DFT results

Crystal & Symmetry & Case & measured & Theory & Remark & Magnetization M [μB/atom] \\
\hline
GdPb2Pt2Y & R3m & - & - & WC & - & 1.23 \\
Co3MgO4 & P3m1 & - & - & PBEsol & doubtful & 1.07 \\
Ca2CuFeO4 & P4/mmm & - & - & PBE & - & 0.37 \\
B2 AlNi & Pm-3m & using the AlCu cell parameters & - & PBEsol & - & 0.00 \\
CoGeW & P-62m & - & - & PBEsol & doubtful & 0.23 \\
FeO4S & Cmcm & using the FeSeO4 cell parameters & - & PBEsol & - & 0.56 \\
Cr9Si4Y & I4/mcm & - & - & PBE & - & 0.00 \\
L10-ordered GaMn & - & - & - & r2SCAN & - & 1.45 \\
AsMnNa & P4/nmm & - & - & PBE & not the ground state & 0.67 \\
Cr5FeSe3Te3 & P3m1 & -1% biaxial strain in the (0001) plane & - & PBE & - & 1.53 \\
CoMnNi5Pt & Pmmm & (001) plane strained biaxially by -1% & - & PBE & - & 1.04 \\
In3NiY8 & P6_3mc & - & - & PBE & - & 0.00 \\
PtCoPd & P3m1 & on the lattice of FeCoPd & - & PBE & - & 0.84 \\
CoNaO6Ti2 & P4mm & - & - & r2SCAN & - & 0.20 \\
Cs2MnO2 & Ibam & - & - & r2SCAN & - & 0.00 \\
FeCo2Si & Fm-3m & - & saturation moment per atom 1.492 μB (L2_1 Heusler, 5 K, SQUID magnetometry) & PBEsol & - & 1.30 \\
LaNiGe2O7 & Cmme & - & - & r2SCAN & - & 0.27 \\
FeO3Sb & R3m & uniaxial strain ∥ [0001]: +0.75% & - & r2SCAN & - & 0.00 \\
EuNaTl2 & P4/mmm & - & - & PBE & - & 1.78 \\
CrN5Ti3Zr & I4mm & -2.4% biaxial strain in (001), no Poisson relaxation & - & r²SCAN+rVV10 & - & 0.23 \\
Co4Ni5V & P4/mmm & - & - & revPBE & - & 0.83 \\
Co3Fe5 & Cmmm & - & - & PBE & - & 2.25 \\
CoFeNiPd & Pmmm & - & CoFeNiPd (alloy, Fm-3m): saturation moment per atom 1.453 μB (50 K, isothermal magnetization) & PBE & - & 1.40 \\
CrCuIN & R3m & at 2 GPa & - & LDA & not the ground state & 0.79 \\
NbO8TiV2 & Cmmm & - & - & SCAN & - & 0.25 \\
HfO8Ti2V & Cmmm & - & - & LDA & - & 0.08 \\
RuCo & Cmmm & - & - & PBE & - & 1.24 \\
CrFeBAs & Pmn21 & - & - & r2SCAN & - & 0.88 \\
B6Ba2NiO12 & R-3 & - & - & PBEsol & - & 0.10 \\
Cs2O4Tl3V & Ibam & - & - & PBE+U & - & 0.00 \\
GaVS2Se2 & Pm & +1.2% shear strain between [001] and [010] & - & PBE+D3(BJ) & - & 0.05 \\
Re2S3Se & P3m1 & - & - & PBE & - & 0.00 \\